Simulation summary

1. Cd3Mg4SSe6 in Cm: r2SCAN heat of formation -1.17 eV atom⁻¹
2. Pt2SSe in P4/mmm: MACE-MPA-0 (machine-learned potential) heat of formation 0.05 eV atom⁻¹
3. FeSi2Sn in Cmcm: PBEsol heat of formation -0.11 eV atom⁻¹
4. NaCuHgSiS4 in I-4: mBEEF heat of formation -0.65 eV atom⁻¹
5. AgAl4Co3 in P4/mmm: optB88-vdW heat of formation -0.47 eV atom⁻¹
6. AlAuB4 in P6/mmm: PBEsol heat of formation 0.24 eV atom⁻¹
7. HfCuGa in P-62m: PBEsol heat of formation -0.43 eV atom⁻¹
8. Al9Mo4NiRu2 in P4mm: vdW-DF-C09 (remark: doubtful: it includes the strain energy of another functional's geometry) heat of formation -0.17 eV atom⁻¹
9. Al5NbNi2 in I4/mmm: revTPSS (remark: doubtful: it includes the strain energy of another functional's geometry) heat of formation -0.53 eV atom⁻¹
10. AgCu3Sn5 in I-4m2: PBEsol heat of formation 0.00 eV atom⁻¹
11. Ir4Pd3V in I4/mmm: LDA (remark: doubtful: it includes the strain energy of another functional's geometry) heat of formation -0.09 eV atom⁻¹
12. CdGeK2SSe3 in Cmm2: r2SCAN heat of formation -0.97 eV atom⁻¹
13. dicopper tin trisulfide in Cc: PET-OMAD-S (machine-learned potential) heat of formation -0.37 eV atom⁻¹; vs measured: formation enthalpy = -264 kJ/mol (from its formation enthalpy from sulphides)
14. LiHf3O6 in Cm: PBEsol heat of formation -3.24 eV atom⁻¹
15. WC in F-43m: MACE-MPA-0 (machine-learned potential) heat of formation 0.45 eV atom⁻¹; vs measured: WC (P-6m2): formation enthalpy = -38 kJ/mol (298 K)
16. IrSiZr in Pnma: optB88-vdW (remark: doubtful: it includes the strain energy of another functional's geometry) heat of formation -1.05 eV atom⁻¹